Calculated properties

compound & space group & system & experiment & functional & volume [Å³ per atom] \\
\hline
Ga3AlN4 & R3m & +0.8% uniaxial strain along [11-20] & - & GFN1-xTB (tight binding) & 13 \\
Hf2Pb2CGe3 & Pmm2 & - & - & DFT-PBEsol & 25 \\
CaIn$_{2}$PbI$_{6}$ (calcium indium lead iodide) & R3 & - & - & DFT-r2SCAN & 45 \\
V$_{5}$Sn intermetallic & Cmmm & - & - & PET-MAD-S 1.6 (machine-learned potential) & 15 \\
InY4Zn2Al & R-3m & - & - & DFT-r2SCAN & 24 \\
ZrNi$_{2}$Si$_{2}$ (zirconium nickel silicide) & I4/mmm & (001) in-plane biaxial strain of +2.4% & unstrained ZrNi2Si2 (I4/mmm): volume = 13.61 Å³/atom (diffraction) & SevenNet-l3i5 (machine-learned potential) & 14 \\
HfTiSi$_{4}$C$_{6}$ & Cm & - & - & PET-MAD-S 1.6 (machine-learned potential) & 12 \\
Y$_{4}$Hf$_{3}$ZrBi$_{4}$ intermetallic & C2/m & - & - & DFT-HSE06 & 26 \\